Within MACE-MPA-0 (machine-learned potential), Ti3Ru2Ga (P4/mmm) (remark: without LO-TO splitting) is found to have a maximum zone-center phonon frequency (no LO-TO splitting) of 278 cm^-1. SrMgCu2Ag2 (No. 164) (with the lattice vectors of SrMgCu2Zn2) was studied in HSE06, where its density of electronic states g(E) within roughly 0.2 eV on either side of the Fermi level equals 0.307 states/eV per atom. Within PBEsol, ordered BaMg0.5Cd0.5ZnSe3 (No. 12) is found to have a volume of 24.9 Å³ per atom. ZnHfN2 (No. 166) was studied in MS0, where its ΔE_f equals -0.94 eV atom⁻¹. Cu2AlGaSe2Te2 (C2) was studied in LDA, where its bulk elastic modulus equals 67 GPa. Within MACE-MPA-0 (machine-learned potential), NbFeCoSi (F-43m) is found to have a volume of 12.1 Å³ per atom. ordered In0.75Al0.25P0.75As0.25 (No. 38) ((010) biaxial strain, ε = +2.4%) was studied in r2SCAN+D3(BJ)-ATM (remark: doubtful), where its static dielectric constant ε_0 equals 12.5. AlB4P5 (No. 160) was studied in HISS, where its volume equals 13.0 Å³ per atom. Within SevenNet-l3i5 (machine-learned potential), Ni2Cu3Al3 (P-62m) is found to have a bulk elastic modulus of 143 GPa. Within PBEsol, WMoN (No. 74) is found to have an electrical resistivity at 300 K of 38.3 micro-ohm cm. Within SOGGA, KLiZnSe2 (No. 119) is found to have a volume of 22.3 Å³ per atom. Within HSE06, ScTiNi4Al2 (P4/mmm) is found to have a volume of 13.0 Å³ per atom. Within HSE06, ordered K0.5Rb1.5PdH2 (No. 38) (-1.6% uniaxial deformation along [010]) is found to have a maximum first-shell bond length around palladium of 1.710 Å and an average lateral strain of 0.321 %. Within r2SCAN, Sn3As2Se5S (P1) is found to have an aggregate shear-wave velocity V_S of 1.476 km s⁻¹ and a Debye temperature Θ_D from the average sound velocity of 161.9 K. Within PBEsol+D3, Al3P2As (P3m1) is found to have a harmonic mean of the directional hole effective masses of 0.304 m₀. Experiment gives unstrained Y2In (P63/mmc) a volume of 28.26 Å³/atom (diffraction). Y2In (No. 194) (+1.2% uniaxial deformation along [1-100]) was studied in HSE06, where its volume equals 28.7 Å³ per atom. Within TM, VPd2Au (No. 123) is found to have a ΔE_f of -0.20 eV atom⁻¹. Cu2MnSiSe4 (No. 121) ((001)-plane biaxial strain: +1.6%, cell clamped out of plane) was studied in r2SCAN, where its lowest optical phonon frequency at Γ (imaginary shown as negative) equals 59.71 cm^-1. Sc3PtGa2Al3 (P-62m) was studied in SCAN, where its volume equals 17.4 Å³ per atom. Within rMS-RPBEl, LuHfN (No. 187) is found to have a volume of 16.6 Å³ per atom. CaYS2 (P4/mmm) was studied in LDA, where its density of electronic states g(E) within roughly 0.2 eV on either side of the Fermi level equals 0.279 states/eV per atom and its ⟨v_F⟩ equals 8.083 10⁵ m/s. Rb2CrH5 (No. 123) was studied in r2SCAN+SOC (remark: not the ground state), where its maximum spin magnetic moment on a single atom equals 3.001 μB and its magnitude of the largest atomic orbital magnetic moment equals 0.014 μB. CuGaSn (No. 216) was studied in r2SCAN, where its ΔE_f equals 0.01 eV atom⁻¹. Within HSE06, MgLuZn (No. 189) is found to have a volume of 22.0 Å³ per atom.